* Pd7Cu2 (C2/m, no. 12): r²SCAN (remark: metallic, and in good metals electrons carry most of the heat) Pugh's ratio B/G 3.41, speed of sound (longitudinal) 4.69 km/s, shear sound velocity 2.15 km/s, average speed of sound 2.43 km/s, Debye temperature 298 K, minimum phonon thermal conductivity 0.85 W/(m K)
* BaAg2GeTeSe3 (P1, no. 1): HSE calculated smallest direct band-gap energy Eg,dir 0.63 eV, calculated band-gap energy (incl. SOC) 0.64 eV, calculated spin-orbit-corrected direct band-gap energy 0.64 eV
* Mg3Rh3CuZn2 (P-62m, no. 189): r²SCAN formation energy per atom -0.34 eV/atom
* V2Rh9Pd (P4/mmm, no. 123): r²SCAN formation energy per atom -0.27 eV/atom
* FePd3 (I4/mmm, no. 139): r²SCAN d ln M/d ln V 0.11, bulk modulus under hydrostatic loading 185 GPa; vs expt.: FePd3 (atomically ordered cubic (Cu3Au type), Pm-3m): bulk modulus = 183 GPa (high-pressure powder neutron diffraction)
* Sr3Zn2In3 (Cmcm, no. 63): r²SCAN mean Sr Bader volume 21.9 Å3, mean Zn Bader volume 26.2 Å3, mean In Bader volume 37.6 Å3
* BiZnIn2O6 (R3, no. 146): r²SCAN mean Bi Bader volume 15.7 Å3, mean Zn Bader volume 9.7 Å3, mean In Bader volume 12.0 Å3, mean O Bader volume 13.2 Å3
* NaLi2MnO4 (Pmn2_1, no. 31): r2SCAN+U shifted to the HSE06 gap n∞ 1.87, optical dielectric constant 3.49, refractive index at a wavelength of 589 nm 1.93, long-wavelength Δn 0.010, Δn at 589 nm 0.013, Vd 19
* PtV2S6 (C2/m, no. 12): r2SCAN+rVV10 ε2^inter(0.5 eV) 19, ε2^inter(0.75 eV) 14, ε2^inter(1 eV) 7.1, ε2^inter(1.25 eV) 8.8, ε2^inter(1.5 eV) 9.3, ε2^inter(2 eV) 9.7
* Ba3MgRuIrO9 (P-3m1, no. 164): r²SCAN closest Ru–O contact distance 1.90 angstrom, closest Ir–O contact distance 1.93 angstrom, closest Mg–O contact distance 2.07 angstrom, closest Ba–O contact distance 2.89 angstrom
* AsI3 (R-3, no. 148): r2SCAN+rVV10 magnitude of e²qQ/h at the I site 1016 MHz, highest zero-field quadrupole resonance frequency of the I nuclei 287 MHz
* ScH2Br (R-3m, no. 166): HSE calculated smallest direct band-gap energy Eg,dir 1.10 eV, calculated band-gap energy (incl. SOC) 0.88 eV
* Ti11Au4Zn9 (Cmmm, no. 65): r²SCAN formation energy per atom -0.29 eV/atom
* Hf2Ti4Al3C3 (C2/c, no. 15): r²SCAN (remark: metallic, and in good metals electrons carry most of the heat) Pugh's ratio B/G 1.26, speed of sound (longitudinal) 6.76 km/s, shear sound velocity 4.20 km/s, average speed of sound 4.63 km/s, Debye temperature 565 K, minimum phonon thermal conductivity 1.4 W/(m K)
* Ba2Ag3In2 (Cmcm): r²SCAN ε2^inter(0.5 eV) 56, ε2^inter(0.75 eV) 37, ε2^inter(1 eV) 30, ε2^inter(1.25 eV) 21, ε2^inter(1.5 eV) 18, ε2^inter(2 eV) 17
* HfNiZn2 (Cmcm, no. 63): r²SCAN Hf 5d PDOS per atom integrated over occupied states 3.5, centroid of the occupied Hf 5d PDOS (EF = 0) -2.40 eV, Ni 3d PDOS per atom integrated over occupied states 8.9, centroid of the occupied Ni 3d PDOS (EF = 0) -2.11 eV, Zn 3d PDOS per atom integrated over occupied states 9.9, centroid of the occupied Zn 3d PDOS (EF = 0) -7.41 eV